C14H14NiO16 (P-1): theory against experiment

### Volume
| source | value | notes |
|---|---|---|
| rVV10 | 9.283 Å³/atom | calculated |
| vdW-DF | 9.727 Å³/atom | calculated |
| r²SCAN+rVV10 | 9.008 Å³/atom | calculated |
| expt. | 9.54 Å³/atom | 150 K, diffraction |